Calculated properties

DFT (r2SCAN) predicts that Sc2AsTe (P63/mmc) has a zero point swelling of 0.46 % of volume, a volume at 300 K of 23.10 Å³/atom, a density at 300 K of 5.26 g/cm³, a static bulk modulus of 79 GPa, a bulk modulus at 0 K of 78 GPa and a bulk modulus at 300 K of 76 GPa. DFT (r2SCAN) predicts that C15 NbCr2 (Fd-3m) has a zero point swelling of 0.29 % of volume, a volume at 300 K of 13.85 Å³/atom, a density at 300 K of 7.87 g/cm³, a static bulk modulus of 242 GPa, a bulk modulus at 0 K of 240 GPa and a bulk modulus at 300 K of 237 GPa. In experiments on NbCr2 (Fd-3m), the volume is 14.13 Å³/atom (diffraction), the density is 7.7 g/cm³ and the bulk modulus is 229.4 GPa (experiment quoted from Chu et al. 1995). DFT (r2SCAN) gives HfMn6Ge6 (P6/mmm) a zero point swelling of 0.55 % of volume, a volume at 300 K of 14.22 Å³/atom, a density at 300 K of 8.48 g/cm³, a static bulk modulus of 142 GPa, a bulk modulus at 0 K of 138 GPa and a bulk modulus at 300 K of 132 GPa. r2SCAN+rVV10 gives rock-salt LaSb (Fm-3m) a zero point swelling of 0.24 % of volume, a volume at 300 K of 35.15 Å³/atom, a density at 300 K of 6.16 g/cm³, a static bulk modulus of 57 GPa, a bulk modulus at 0 K of 57 GPa and a bulk modulus at 300 K of 55 GPa. In the lab, it shows a volume of 34.17 Å³/atom (diffraction) and a bulk modulus of 71.5 GPa (powder, high-pressure X-ray diffraction). DFT (r2SCAN) gives MgMnGe (P4/nmm) a zero point swelling of 0.70 % of volume, a volume at 300 K of 17.84 Å³/atom, a density at 300 K of 4.71 g/cm³, a static bulk modulus of 67 GPa, a bulk modulus at 0 K of 65 GPa and a bulk modulus at 300 K of 63 GPa. In the lab, MgMnGe (P4/nmm) shows a volume of 17.21 Å³/atom (diffraction). DFT (r2SCAN) gives Sc3Co2Si3 (Cmcm) a zero point swelling of 0.54 % of volume, a volume at 300 K of 15.72 Å³/atom, a density at 300 K of 4.45 g/cm³, a static bulk modulus of 125 GPa, a bulk modulus at 0 K of 123 GPa and a bulk modulus at 300 K of 120 GPa. DFT (r2SCAN) gives MoN (molybdenum nitride) (P63/mmc) a zero point swelling of 0.61 % of volume, a volume at 300 K of 10.09 Å³/atom, a density at 300 K of 9.05 g/cm³, a static bulk modulus of 369 GPa, a bulk modulus at 0 K of 360 GPa and a bulk modulus at 300 K of 355 GPa. In experiments on MoN (P63mc), the volume is 10.01 Å³/atom (diffraction). In experiments on MoN (hexagonal), the density is 9.18 g/cm³ (theoretical (full) density). In experiments on MoN (δ, hexagonal), the bulk modulus is 345 GPa. DFT (r2SCAN) predicts that NiPdGe (P4/nmm) has a zero point swelling of 0.45 % of volume, a volume at 300 K of 13.66 Å³/atom, a density at 300 K of 9.63 g/cm³, a static bulk modulus of 175 GPa, a bulk modulus at 0 K of 171 GPa and a bulk modulus at 300 K of 165 GPa. In experiments on NiPdGe (P4/nmm), the density is 9.74 g/cm³ (PbFCl type, X-ray density, X-ray diffraction). DFT (r2SCAN) predicts that ScGe (scandium germanide) (Cmcm) has a zero point swelling of 0.50 % of volume, a volume at 300 K of 19.28 Å³/atom, a density at 300 K of 5.06 g/cm³, a static bulk modulus of 97 GPa, a bulk modulus at 0 K of 95 GPa and a bulk modulus at 300 K of 93 GPa. DFT (r2SCAN) predicts that Cu2GeS3 (Imm2) has a zero point swelling of 0.68 % of volume, a volume at 300 K of 18.55 Å³/atom, a density at 300 K of 4.42 g/cm³, a static bulk modulus of 81 GPa, a bulk modulus at 0 K of 79 GPa and a bulk modulus at 300 K of 77 GPa. Experimentally, Cu2GeS3 (α, tetragonal) has a density of 4.46 g/cm³ (experimental). DFT (r2SCAN) predicts that intermetallic WRu3 (P-6m2) has a zero point swelling of 0.26 % of volume, a volume at 300 K of 14.22 Å³/atom, a density at 300 K of 14.21 g/cm³, a static bulk modulus of 325 GPa, a bulk modulus at 0 K of 322 GPa and a bulk modulus at 300 K of 316 GPa. DFT (r2SCAN) predicts that BiNiSe (bismuth nickel selenide) (P213) has a zero point swelling of 0.40 % of volume, a volume at 300 K of 20.29 Å³/atom, a density at 300 K of 9.46 g/cm³, a static bulk modulus of 89 GPa, a bulk modulus at 0 K of 88 GPa and a bulk modulus at 300 K of 85 GPa.